Computed values

Task: estimate the r2SCAN result for MoPt2Si3 (Pmc21).
Answer: root-mean-square Fermi velocity 6.47 10⁵ m/s

Task: estimate the r2SCAN+D4 result for ScOBr (scandium oxybromide) (P4/nmm).
Answer: energy of formation -3.04 eV per atom

Q: What does r2SCAN give for Rb2GeF6 (P-3m1) (gap: own, wavelength: 589, thickness: 500)?
A: The birefringence at 589 nm is 0.011 and the Abbe number is 89.5.

Task: estimate the PBEsol, at 300 K with vibrations result for L12 scandium trialuminide.
Answer: volume at 300 K with vibrations by PBEsol 17.12 Å³ per atom

Task: estimate the PBEsol result for A15 trichromium silicide.
Answer: logarithmic mean energy of the phonons that couple 33.4 meV, London penetration depth without defects 48 nm, coherence length without defects 2561 nm and product of λ and the phonons' mean square energy 413 meV²

Task: estimate the r2SCAN+rVV10 result for the cesium silver lutetium bromide Cs$_2$AgLuBr$_6$ (Fm$\bar{3}$m).
Answer: density 5.04 g/cm³, energy above competing phases -4 meV/atom and cohesive energy 3.62 eV/atom

Task: estimate the r2SCAN+rVV10 result for the thallium lanthanum selenide TlLaSe$_2$ (R$\bar{3}$m).
Answer: density 6.55 g/cm³, energy above competing phases -7 meV/atom and cohesive energy 4.63 eV/atom

Task: estimate the HSE06 result for Ca2BiI (R-3m).
Answer: calculated band gap 1.58 eV

Task: estimate the HSE06 result for the magnesium beryllium telluride MgBeTe$_2$ (I$\bar{4}$2d).
Answer: static permittivity 8.0

Q: What does PET-OMat, Reuss's bound at 300 K (on a structure that the potential relaxed and DFT didn't) give for NaCl-type zirconium monoarsenide?
A: The Reuss bulk modulus at 300 K by a learned potential is 116 GPa.

Experimentally, Tl2HgGeTe4 (I-42m) has a volume of 30.85 Å³/atom (175 K, diffraction).
Q: What does r2SCAN+rVV10 give for Tl$_2$HgGeTe$_4$ (I$\bar{4}$2m)?
A: The volume is 31.6 Å³ per atom.

Task: estimate the Boltzmann equation in r2SCAN result for O3-NaScO$_2$.
Answer: mean lattice thermal conductivity in r2SCAN at 300 K 12.6 W/(m K), ratio of the best direction's lattice thermal conductivity to the worst's at 300 K by the Boltzmann equation in r2SCAN 2.22, lattice thermal conductivity in its worst direction at 300 K by the Boltzmann equation in r2SCAN 6.95 W/(m K) and mean width of the phonons, as a share of their frequency, at 300 K by the Boltzmann equation in r2SCAN 1.7 %

Q: What does r2SCAN+rVV10 give for Cs2HfF6 (P-3m1)?
A: The energy of formation is -3.76 eV per atom.

Task: estimate the r2SCAN+rVV10, harmonic result for KGaGe (P63/mmc) (element: K).
Answer: root-mean-square displacement of K along one axis at 298 K by r2SCAN 0.140 Å

Task: estimate the r2SCAN result for antiperovskite Ti$_3$AlN.
Answer: density 4.41 g/cm³, energy above competing phases 55 meV/atom, cohesive energy 5.52 eV/atom and states at Fermi level 0.78 per eV per atom

Q: What does r2SCAN give for LaCeSi2 (Pmc21)?
A: The energy of formation is -0.77 eV per atom.